DFT results

trigonal AlB5N6 (space group P3m1, trigonal), biaxially strained by +0.75% in the (0001) plane
functional: optB86b-vdW
calculated minimum vertical band gap: 4.966 eV

Sr3Ca3GeO8 (space group C2/m), +3% biaxial strain in the (001) plane, other dimensions held
functional: r2SCAN+D3(BJ)
calculated minimum vertical band gap: 2.520 eV

rhombohedral Ag2PtF6 (space group R-3, rhombohedral), shear strain of +1.5% between the [1-100] and [0001] directions
functional: DFT-HSE06
remark: doubtful: it relaxed to a cell whose proportions differ from the given one's by over 8%
calculated minimum vertical band gap: 4.513 eV
strain energy per atom: -0.003 meV atom⁻¹
shear component of the stress tensor: 0.041 GPa

MgHg5Se4Te2 (space group P3m1)
functional: SCAN0
calculated minimum vertical band gap: 0.577 eV

GeSiC2 (space group R3m), at 15 GPa
functional: r2SCAN+rVV10
calculated minimum vertical band gap: 2.222 eV

monoclinic ordered BCl1.5I1.5 (space group Pm, monoclinic)
functional: evGW0@r2SCAN
calculated minimum vertical band gap: 6.488 eV

NaLi2As (space group R3m), on the lattice of NaLi2P
functional: DFT-r2SCAN
calculated minimum vertical band gap: 0.744 eV

trigonal HfPtSe3Te (space group P3m1, trigonal), biaxially strained by -0.75% in the (0001) plane
functional: HSEsol
calculated minimum vertical band gap: 1.324 eV

cubic SrF2 (space group Fm-3m, cubic), shear strain of +3% between the [001] and [110] directions
functional: DFT-r2SCAN
calculated minimum vertical band gap: 7.662 eV

tetragonal ordered Sc0.5Al0.5N (space group I41/amd, tetragonal), biaxially strained by +1.5% in the (001) plane
functional: DFT-HSE06
calculated minimum vertical band gap: 2.140 eV

orthorhombic LiO2Cl (space group Cmcm, orthorhombic), 3 GPa
functional: HSE06+D3
calculated minimum vertical band gap: 5.266 eV

monoclinic ordered ZnS0.25Se0.75 (space group Cm, monoclinic), biaxially strained by -1% in the (001) plane
functional: DFT (LDA)
calculated minimum vertical band gap: 1.181 eV

monoclinic Cu2CdSnSTe3 (space group Cm, monoclinic)
functional: DFT-HSE06
calculated minimum vertical band gap: 0.778 eV

monoclinic ordered Al0.25In0.75P0.75Sb0.25 (space group Pm, monoclinic), uniaxial [100] strain of +2.4%
functional: DFT-HSE06
calculated minimum vertical band gap: 0.779 eV
strain energy per atom: 3.020 meV atom⁻¹
uniaxial stress (+ tensile, − compressive): 1.578 GPa

SnGe3SeTe3 (space group Pm), -1.5% biaxial strain in the (001) plane
functional: HISS
calculated minimum vertical band gap: 0.845 eV

sulvanite-type Cu3VTe4 (space group P-43m, cubic)
functional: DFT-HSE06
calculated minimum vertical band gap: 1.366 eV

rhombohedral NaAlSe2 (space group R-3m, rhombohedral)
functional: CAM-B3LYP
calculated minimum vertical band gap: 5.772 eV

chalcopyrite NaPN2
functional: DFT-PBEsol
calculated minimum vertical band gap: 4.783 eV

GeTe2 (space group Fdd2)
functional: DSH
calculated minimum vertical band gap: 1.584 eV

tetragonal SnSbO2I (space group I4mm, tetragonal)
functional: DFT-PBEsol
calculated minimum vertical band gap: 1.651 eV

orthorhombic InNbO4 (space group P21212, orthorhombic)
functional: evGW0@r2SCAN
calculated minimum vertical band gap: 3.939 eV

tetragonal Ga2AlN3 (space group I-4m2, tetragonal), uniaxial [110] strain of -1.6%
functional: LC-ωPBE
calculated minimum vertical band gap: 9.382 eV
experimental value: Ga2AlN3 (alloy, P63mc): band gap 4.09 eV (film, photoluminescence peak)

monoclinic ordered SnS0.5Te0.5Se (space group Cm, monoclinic)
functional: DD-RSH-CAM
calculated minimum vertical band gap: 2.532 eV

rhombohedral ordered In0.2Al0.8P0.8Sb0.2 (space group R3m, rhombohedral), uniaxial [11-20] strain of +3%
functional: DFT-HSE06
calculated minimum vertical band gap: 1.207 eV

monoclinic HfSnPtSe6 (space group Cm, monoclinic), using the TiSnPtSe6 cell parameters
functional: evGW@r2SCAN
calculated minimum vertical band gap: 1.813 eV

orthorhombic InGaAlP3 (space group Cmc21, orthorhombic)
functional: DFT-PBEsol
calculated minimum vertical band gap: 1.246 eV

tetragonal AlB2N3 (space group P-4m2, tetragonal), biaxially strained by +1.5% in the (001) plane
functional: PBEsol+D3(BJ)
calculated minimum vertical band gap: 3.090 eV

2H-CrS2 (space group P63/mmc, hexagonal), shear strain of +1.8% between the [11-20] and [0001] directions
functional: r2SCANh
calculated minimum vertical band gap: 1.568 eV

monoclinic Y2ScAu3O6 (space group C2/m, monoclinic)
functional: DD-r2SCANH
calculated minimum vertical band gap: 3.965 eV

MgZnSSe (space group Pmm2)
functional: GW (G0W0@HSE06)
calculated minimum vertical band gap: 3.917 eV

tetragonal Ga4NAs2Sb (space group I-4, tetragonal)
functional: M05-2X
remark: doubtful
calculated minimum vertical band gap: 2.706 eV

tetragonal BeHgS2 (space group P-4m2, tetragonal), uniaxial [001] strain of -2.25%
functional: DFT-PBEsol
calculated minimum vertical band gap: 1.111 eV